1. NaTl2 [I4/mmm]: DFT-r2SCAN cell volume per atom 28.0 Å3/atom
2. monoclinic Ba6Sb2PCl3 [C2/m]: r2SCAN+rVV10 cell volume per atom 37.8 Å3/atom
3. tetragonal AlPtLaN [P4/nmm]: DFT-r2SCAN cell volume per atom 17.5 Å3/atom
4. rhombohedral AgBa2O2Br [R-3m]: r2SCAN+rVV10 cell volume per atom 26.6 Å3/atom
5. Na6RhF12 [P-1]: DFT-r2SCAN cell volume per atom 13.8 Å3/atom
6. HgC3NH4Br2 [P-1]: r2SCAN+rVV10 cell volume per atom 14.9 Å3/atom; vs observed: volume = 15.39 Å³/atom (100 K, diffraction)
7. orthorhombic Cr2OCl2 [Fddd]: r2SCAN+U cell volume per atom 18.9 Å3/atom
8. monoclinic Al4Ga2Sr3 [C2/m]: DFT-r2SCAN cell volume per atom 25.7 Å3/atom